GW (G0W0@HSE06) gives Zr3S4Se2 [P3m1] a calculated minimum vertical band gap of 2.269 eV. evGW0@r²SCAN predicts that ZnGa2Se4 [P-42m] has a calculated minimum vertical band gap of 2.521 eV. In the lab, ZnGa2Se4 (defective stannite, I-42m) shows a band gap of 2.44 eV (single crystal, 0 K, temperature-dependent optical absorption). DD-r²SCANH gives rhombohedral AlGa4N5 [R3m, No. 160] a calculated minimum vertical band gap of 3.909 eV. In the lab, Al0.2Ga0.8N (alloy, wurtzite, P63mc) shows a band gap of 3.88 eV (film, 295 K, optical transmission). HISS gives orthorhombic Al2Ga2PAs3 [Pmm2, No. 25] a calculated minimum vertical band gap of 2.381 eV. PBEsol+D3(BJ) gives tetragonal SnCaN2 [I-42d, No. 122] a calculated minimum vertical band gap of 1.318 eV. In experiments on SnCaN2 (R-3m), the band gap is 2.3 eV (UV-vis diffuse reflectance). TASK predicts that ullmannite-type BiIrS has a calculated minimum vertical band gap of 1.522 eV. HSE06 gives rock-salt BaO [Fm-3m] (+1.2% biaxial strain in the (001) plane) a calculated minimum vertical band gap of 3.196 eV. When unstrained BaO (NaCl type, Fm-3m) is measured, the smallest direct gap is 3.98 eV (single crystal, 2 K, direct gap at X point). r²SCAN+rVV10 predicts that monoclinic PbSnSr3Li4N6 [Cm, No. 8] has a calculated minimum vertical band gap of 1.377 eV. TM predicts that Al2O3 [R3m] has a calculated minimum vertical band gap of 4.234 eV. As measured, Al2O3 (α, R-3c) has a band gap of 8.8 eV (direct). HSEsol gives tetragonal SnSi11 [P-4m2, No. 115] (constrained to the GeSi11 lattice) a calculated minimum vertical band gap of 0.719 eV. DSH gives orthorhombic Sn2OFBr [Cmme, No. 67] (applied [010]–[001] shear of +1.8%) a calculated minimum vertical band gap of 3.091 eV. WC gives trigonal Cd4Mg2SeTe5 [P3m1, No. 156] a calculated minimum vertical band gap of 0.542 eV. PBEsol predicts that hexagonal LiBrF2 [P6_3/mmc, No. 194] has a calculated minimum vertical band gap of 0.695 eV. HSE06 gives KInS [P21/m] (+3% biaxial strain in the (001) plane) a calculated minimum vertical band gap of 1.908 eV. LDA gives monoclinic InAl2P2Bi [Cm, No. 8] (constrained to the InAl2P2Sb lattice) a calculated minimum vertical band gap of 0.507 eV. PBEsol gives trigonal TlYGeCl6 [P312, No. 149] a calculated minimum vertical band gap of 3.784 eV. HLE17 gives SrBePH [P3m1] a calculated minimum vertical band gap of 2.935 eV. OFR2 gives rhombohedral ZnMg5O6 [R32, No. 155] ((0001) biaxial strain, ε∥ = +1%, ε⊥ = 0) a calculated minimum vertical band gap of 2.758 eV. DD-RSH-CAM gives tetragonal Zn2MgO3 [I-4m2, No. 119] (at 2 gigapascals) a calculated minimum vertical band gap of 4.749 eV. Experimentally, Zn2MgO3 (alloy, P63mc) has a band gap of 3.99 eV (film, optical transmission). DSH gives tetragonal PtPbO4 [I4_1md, No. 109] (constrained to the SnPtO4 lattice) a calculated minimum vertical band gap of 3.143 eV. HSE06 predicts that cubic AlIn2AgF6 [Fm-3m, No. 225] has a calculated minimum vertical band gap of 3.928 eV. LDA predicts that tetragonal CGe2Si5 [I-42m, No. 121] (applied [110]–[001] shear of +0.75%) (remark: doubtful: the gap is so narrow that the bands may be crossed or inverted) has a calculated minimum vertical band gap of 0.286 eV. HSE06 predicts that cubic PbRhTiLi [F-43m, No. 216] (under uniaxial strain of -0.5% in the [001] direction) has a calculated minimum vertical band gap of 1.970 eV. DD-RSH-CAM gives monoclinic ZrSn2F8 [C2/m, No. 12] ((001) biaxial strain, ε∥ = +2.4%, ε⊥ = 0) a calculated minimum vertical band gap of 7.210 eV.